Calculated properties

With rev-vdW-DF2, we obtain for B$_{6}$N$_{5}$P [P-6m2, no. 187] a cell volume per atom of 10.2 A^3/atom.
With PBE, we obtain for Hf3ZrNb2N6 [P3m1] (+2.4% biaxial strain in the (0001) plane, other dimensions held) (remark: doubtful) an E$_{strained}$ − E$_{unstrained}$ of 23.51 meV per atom.
Calculations on hafnium zirconium carbide (Hf$_{3}$Zr$_{2}$C$_{5}$) [R-3m, no. 166] (+3.6% shear deformation between [0001] and [1-100]) with revPBE yield an average DOS within approximately ±0.2 eV of the Fermi level of 0.140 states/eV per atom.
With PBE, we obtain for iron iridium nickel germanide (FeIr$_{2}$Ni$_{4}$Ge) [P4/mmm, no. 123] ((100)-plane biaxial strain: -1%) an average DOS within approximately ±0.2 eV of the Fermi level of 0.819 states/eV per atom, a spin polarization near the Fermi level of -17.60 %, a largest atomic spin magnetic moment of 2.850 μ_B, an E$_{strained}$ − E$_{unstrained}$ of 3.253 meV per atom and an average of the two in-plane principal stresses (tension taken as positive) of -4.168 GPa.
With optB88-vdW, we obtain for Pb$_{2}$CGe [P-4m2, no. 115] (remark: without LO-TO splitting) a top zone-centre optical mode of 397 1/cm.
Calculations on lanthanum iron copper oxide (La$_{4}$FeCuO$_{8}$) [Cmmm, no. 65] (biaxially strained by +1.6% in the (010) plane, cell otherwise fixed) with PBEsol (remark: doubtful) yield an average DOS within approximately ±0.4 eV of the Fermi level of 0.097 states/eV per atom and a spin polarization near the Fermi level of -15.85 %.
With PBEsol, we obtain for SnGeO$_{4}$ [Pmn2$_{1}$, no. 31] (uniaxial strain ∥ [100]: +1.5%) an electron effective mass m* of 0.18 m_e.
Calculations on L12 Ni$_{3}$Ge with PBEsol yield a cell volume per atom of 11.0 A^3/atom.
With r²SCAN, we obtain for HfPd2 [I4/mmm] a cell volume per atom of 16.8 A^3/atom.
With LDA, we obtain for indium copper oxide (InCu$_{7}$O$_{4}$) [C2/m, no. 12] an electron effective mass m* of 0.18 m_e.
With PBEsol, we obtain for SiTi [I-4m2, no. 119] a cell volume per atom of 15.6 A^3/atom.
With PBE, we obtain for Ti3AlN [Pm-3m] (+0.75% biaxial strain in the (001) plane) a cell volume per atom of 14.2 A^3/atom.
Calculations on zinc blende CdSe [F-43m, no. 216] with r²SCAN yield a calculated band gap of 1.02 eV. When CdSe (F-43m) is measured, the band gap is 1.7 eV (zincblende, 300 K).
With r²SCAN, we obtain for BaFCl [P4/nmm, no. 129] (biaxially strained by +2.25% in the (001) plane, cell otherwise fixed) a calculated band gap of 6.05 eV.
With SevenNet-l3i5 (machine-learned potential), we obtain for BaSiCO [P3m1] a lowest optical-branch frequency at the BZ center (negative for an imaginary mode) of -201.1 1/cm.
With HSE06@PBE, we obtain for Al$_{3}$As$_{2}$Sb [C222$_{1}$, no. 20] a calculated band gap of 1.93 eV.
With PET-MAD-S 1.6 (machine-learned potential), we obtain for Sc$_{2}$NF$_{2}$Br [P-6m2, no. 187] (remark: without LO-TO splitting) a top zone-centre optical mode of 646 1/cm.
With PET-OMAD-S (machine-learned potential), we obtain for AlIn$_{4}$As$_{2}$Sb$_{3}$ [R3m, no. 160] a B$_{0}$ of 46 GPa.
With r²SCAN, we obtain for intermetallic AgCu$_{5}$Sn$_{2}$ [Pmm2, no. 25] ((001)-plane biaxial strain: +1.6%) a cell volume per atom of 15.1 A^3/atom.
With rev-vdW-DF2, we obtain for molybdenum tin sulfide (Mo$_{3}$SnS$_{8}$) [P-6m2, no. 187] an average DOS within approximately ±0.4 eV of the Fermi level of 0.090 states/eV per atom.
Calculations on ScGaN2 [Pna21] with PBE yield a calculated direct gap E$_{g}$,dir of 3.296 eV.
With PBEsol, we obtain for chalcopyrite MgGeAs$_{2}$ a cell volume per atom of 24.6 A^3/atom.
Calculations on intermetallic FeCoPdNi [Pmmm, no. 47] (uniaxial strain ∥ [100]: -2%) with EAM (force field) yield a cell volume per atom of 12.3 A^3/atom.
Calculations on InBN$_{2}$ [P-6m2, no. 187] with rev-vdW-DF2 yield a cell volume per atom of 14.5 A^3/atom.
Calculations on GaInAsSb [R3m, no. 160] with r²SCAN yield an average DOS within approximately ±0.2 eV of the Fermi level of 0.074 states/eV per atom.
With PBEsol, we obtain for wurtzite InN [P6$_{3}$mc, no. 186] a polycrystalline shear modulus in the Voigt-Reuss-Hill approximation of 53.92 GPa, an aggregate Young's modulus Y (VRH) of 142.8 GPa, an elastic modulus C$_{11}$ of 214.1 GPa, an elastic modulus C$_{12}$ of 106.3 GPa, an elastic modulus C$_{13}$ of 87.96 GPa and an elastic modulus C$_{33}$ of 222.4 GPa. Experiment gives it a C12 of 104 GPa (298 K). Experiment gives InN (P63mc) a C11 of 225 GPa (film, grazing-incidence inelastic x-ray scattering), a C13 of 108 GPa (film, grazing-incidence inelastic x-ray scattering) and a C33 of 265 GPa (film, grazing-incidence inelastic x-ray scattering).
Calculations on cadmium mercury zinc telluride (CdHgZnTe$_{3}$) [P3m1, no. 156] with PET-OMat-S (machine-learned potential) yield a polycrystalline shear modulus in the Voigt-Reuss-Hill approximation of 15.19 GPa, an aggregate Young's modulus Y (VRH) of 39.92 GPa, an elastic modulus C$_{11}$ of 58.63 GPa, an elastic modulus C$_{12}$ of 24.91 GPa, an elastic modulus C$_{13}$ of 22.06 GPa and an elastic modulus C$_{33}$ of 67.48 GPa.
With PBEsol, we obtain for silver tantalum sulfide (AgTaS$_{3}$) [Amm2, no. 38] a formation energy per atom of -0.47 eV atom⁻¹.
With GFN1-xTB (tight binding), we obtain for TiMoS4 [P-6m2] (remark: doubtful: it relaxed to a cell whose proportions differ from the given one's by over 8%) a lowest optical-branch frequency at the BZ center (negative for an imaginary mode) of 18.33 1/cm.
Calculations on a sheet of tantalum tin sulfide (TaSnS$_{4}$) with PBEsol yield a work function φ of 5.56 eV.
Calculations on cadmium mercury zinc selenide (Cd$_{3}$Hg$_{3}$Zn$_{2}$Se$_{8}$) [Cmm2, no. 35] ((001)-plane biaxial strain: +2.4%) with PBEsol (remark: without LO-TO splitting) yield a top zone-centre optical mode of 200 1/cm.
With PBE, we obtain for lead silicide (Pb$_{2}$Si) [Imm2, no. 44] (uniaxial strain ∥ [100]: +0.75%) a cell volume per atom of 35.0 A^3/atom.